Calculated properties

crystal	space group	method	K<sub>0</sub> [GPa]	experiment
BaGa<sub>2</sub>Se<sub>6</sub>Si	P1	DFT-r2SCAN	30	-
Ga<sub>3</sub>Hf<sub>2</sub>Sc	Amm2	DFT-r2SCAN	115	-
GeMn<sub>2</sub>O<sub>4</sub>	Pnma	r2SCAN+U	121	bulk modulus = 123 GPa (olivine, powder, 300 K, high-pressure synchrotron x-ray diffraction)
L12 IrMn<sub>3</sub>	Pm-3m	DFT-r2SCAN	143	-